DFT results

2H-molybdenum ditelluride
functional: r2SCAN+D4
vacuum potential step across an isolated monolayer: 0.00 eV

Li3Pt2Cu3Au4 (space group P4/mmm)
functional: r2SCAN meta-GGA
compression modulus: 127 GPa

lithium metagermanate (Li2GeO3) (space group Imm2)
functional: a learned potential, on a structure that the potential relaxed and DFT didn't
volume after relaxation with a machine-learning interatomic potential instead of DFT: 10.29 Å³/atom
MLIP formation energy (MLIP-relaxed structure, no DFT relaxation): -2.228 eV per atom
MLP-predicted formation energy with respect to competing phases for a structure relaxed by the MLP only, without DFT: 49 meV per atom
experimental value: Li2GeO3 (Cmc21): volume = 10.66 Å³/atom (diffraction)

Na5Fe4(O2)(PO4)5 (space group C2)
functional: r2SCAN+U
net magnetic moment μ: 0.0 μB per atom